First-principles data

ThSi2 (thorium disilicide) [I4/mmm] by GGA-PBEsol -> mean Fermi velocity ⟨vF⟩ 5.774 10⁵ m/s, energy per atom referenced to the I41/amd structure 309.6 meV per atom
anatase hafnium(IV) oxide, ε_biax = +0.5% in the (001) plane by r2SCAN meta-GGA (remark: doubtful) -> directionally averaged hole effective mass (harmonic mean) 1.744 m_e
AuCu3-type Pd3Mg by TPSS -> calculated band gap 0.00 eV
α-quartz SiO2 [P3121], -1% biaxial strain in the (0001) plane by GGA-PBEsol -> ΔE vs. the undeformed cell 0.984 meV per atom, average in-plane stress (tensile positive) -0.832 GPa
WMnF6 [R-3], ε_biax = +1.6% in the (0001) plane by PW91 -> calculated band gap 0.00 eV
GaAlP2 [P3m1], +1.6% uniaxial strain along [0001], other dimensions held by GFN1-xTB (tight binding) -> wavenumber of the lowest-lying optical phonon at the Brillouin zone centre (negative if imaginary) 84.09 cm⁻¹
ZrO2 (zirconium(IV) oxide) [P42/nmc], ε_biax = -1.5% in the (001) plane by GGA-PBEsol -> ε⊥ (normal to the (001) plane) 0.700 %
ScYH6O6 [P-6] by GGA-PBEsol (remark: without LO-TO splitting) -> highest-frequency Γ mode without LO–TO splitting 3629 cm⁻¹
Al2Au [Fm-3m], on the lattice of Al2Cu by GGA-PBEsol (remark: without LO-TO splitting) -> highest-frequency Γ mode without LO–TO splitting 345 cm⁻¹
cubic perovskite lanthanum aluminium oxide by HSE06@PBE -> calculated minimum vertical band gap 5.314 eV; vs measured: LaAlO3 (R-3c): band gap = 5.6 eV (single crystal, optical measurement)
Ru3LaGeSi [P6/mmm] by DFT-LDA (remark: doubtful: it includes the strain energy of another functional's geometry) -> ΔE relative to the P-6c2 configuration -2.964 meV per atom
YTe [P-6m2] by GGA-PBE -> wavenumber of the lowest-lying optical phonon at the Brillouin zone centre (negative if imaginary) 153.2 cm⁻¹
ordered W0.5Mo0.5S3 [P21] by DFT-LDA -> average electron effective mass 0.74 m_e
GeSe (germanium(II) selenide), free-standing 2D crystal by GGA-PBEsol -> electron affinity (EA) 3.42 eV
fluorite-type Sn2Pt [Fm-3m], ε_biax = -1.6% in the (001) plane by PET-OMat-S (machine-learned potential) -> volume per atom 23.1 Å^3/atom; vs measured: unstrained Sn2Pt (Fm-3m): volume = 22.19 Å³/atom (diffraction)
ZnSn3O4, free-standing 2D crystal by GGA-PBE -> calculated minimum vertical band gap 2.685 eV
CsTlCl3 [Fm-3m] by GGA-PBE -> calculated band gap 1.03 eV; vs measured: CsTlCl3 (perovskite): optical gap = 2.5 eV (approximate value)
In4CdMgO8 [F-43m] by SevenNet-l3i5 (machine-learned potential) -> speed of sound (longitudinal, polycrystalline) 5.698 km s⁻¹, transverse acoustic velocity vT in polycrystalline form 2.829 km s⁻¹, Debye temperature (elastic) 392.8 K
rock-salt zirconium(IV) carbide [Fm-3m] by r2SCAN meta-GGA -> volume per atom 13.1 Å^3/atom; vs measured: volume = 12.98 Å³/atom (298 K, diffraction)
PbSnO3 (lead metastannate) [Pm-3m], at the lattice parameters of PbTiO3 by GGA-PBEsol -> directionally averaged hole effective mass (harmonic mean) 0.600 m_e
Pb4C3Ge [P3m1] by rev-vdW-DF2 -> near-Fermi-level density of states (DOS, window half-width ≈ 0.2 eV) 0.301 states/eV per atom
15R-zinc monosulfide by GGA-PBE -> volumetric mass density 4.007 g cm⁻³, average nearest-neighbor distance 2.357 Å, a 3.849 Å, c lattice constant 47.22 Å, shortest Zn nearest-neighbor distance 2.357 Å; vs measured: a = 3.822, c = 46.79 Å (15R, hexagonal axes); ZnS (wurtzite 2H, P63mc): density = 4.089 g/cm³ (X-ray density)
ordered Sn0.5Ge0.5S, free-standing 2D crystal by HSE06@PBE -> calculated minimum vertical band gap 1.953 eV
Y3Sc2Ga3N8 [Cm] by PET-OMat-S (machine-learned potential) -> wavenumber of the lowest-lying optical phonon at the Brillouin zone centre (negative if imaginary) -47.14 cm⁻¹